W2TiVS5Te3 (space group Cm); PBE+D3(BJ); V/N: 20 Å^3/atom
Ta2O5 (space group Pbam), W at the Ta position, 1 in 8; HSE06 (remark: doubtful); net spin magnetisation per cell: 0.500 Bohr magnetons; max. atomic spin moment ms: 0.295 Bohr magnetons
Zr5CN4 (space group R-3m), neutral C interstitial, 30-atom cell; PBEsol; average DOS within approximately ±0.4 eV of the Fermi level: 0.304 states/eV per atom
Cs2TeCl6 (space group Fm-3m); HSE06@PBE; computed electronic band gap: 3.2 eV [experiment: optical gap = 3.15 eV (powder, 300 K, UV-vis absorption)]
LuF3(11-20) surface (space group P-3m1), 5.8 Å film; HSE06; valence band maximum below the vacuum level: 9.9 eV
zincblende CdSe; WC; electron effective mass m*: 0.04 m0 [experiment: CdSe (F-43m): electron mass = 0.119 m_e (film, doped, 10.5 nm, 4.2 K, cyclotron resonance)]
InGaPAs(11-20) surface (space group R3m), 6.2 Å film; PBE; valence band maximum below the vacuum level: 5.1 eV
FeBr3 (space group R-3); LDA; max. atomic spin moment ms: 3.643 Bohr magnetons [experiment: ordered moment = 4.9 μB (single crystal, for Fe, 4.8 K, single-crystal neutron diffraction)]
LuInTa2O8 (space group P2); r2SCAN+D3(BJ); average electronic part of the relative permittivity: 4.413; mean long-wavelength refractive index: 2.101
ZrO2(0 1 0) surface (space group Pnma), 8.0 Å film; BLYP (remark: doubtful: it includes the strain energy of another functional's geometry); surface energy per unit area: 0.5 J/m² [experiment: ZrO2 (monoclinic, P21/c): mean surface energy = 2.9 J/m² (surface enthalpy, hydrated surface, averaged over facets, calorimetry on nanoparticles)]
Be2CdZnTe3Se(0 1 0) surface (space group Cm), 4.1 Å film; PBEsol; valence band maximum below the vacuum level: 5.6 eV
WTe2, Se substituting for Te in a sheet, 1 in 24; HSE06; valence band maximum below the vacuum level: 5.0 eV